First-principles data

Compound, Space group, Case, Theory, Result, observed
Ba5Ta4O15, P-3m1, -, r2SCAN meta-GGA, theoretical density 7.94 g/cm3; signed distance to the hull of all other phases (positive above) -41 meV/atom; cohesive energy of the solid 6.84 eV atom⁻¹, -
KSbO3, R-3, -, HSE06+D3, cell volume per atom 14.9 Å3/atom, volume 15.11 Å³/atom (diffraction)
"CuInS2 doped to 10^18.6 cm⁻³ with lithium and prepared at a growth temperature of 950 °C, a copper share of 1 and an anion share of 1", -, -, VASP (PBEsol), decimal logarithm of the hole number density per cubic centimetre 20.70; log₁₀ of the charge carried by compensating defects in e per cm³ 18.42; dopant supersaturation -0.989 eV, -
ZrAs2O7, P21/c, "neutral O vacancy, O-rich", r2SCAN meta-GGA, formation enthalpy 2.29 eV, -